r2SCAN+rVV10 predicts that ZnSiSb2 (I-42d) has a bulk modulus of 60 GPa. r²SCAN gives Mg2Si5N8 (Cc) a bulk modulus of 165 GPa. r²SCAN predicts that Cu2Al2TeS3 (C2) has a bulk modulus of 77 GPa. r²SCAN gives ZrNbSi (Pnma) a bulk modulus of 160 GPa. r2SCAN+rVV10 predicts that ZrGe2 (Cmcm) has a bulk modulus of 120 GPa. r²SCAN gives Ti3Co2Ga3 (P-62m) a bulk modulus of 145 GPa. r²SCAN gives Nb2Ni3Ga (P6_3/mmc) a bulk modulus of 201 GPa. Experimentally, CrB2 (P6/mmm) has a bulk modulus of 230 GPa (powder, high-pressure X-ray diffraction). r²SCAN gives CrB2 (R-3m) a bulk modulus of 281 GPa.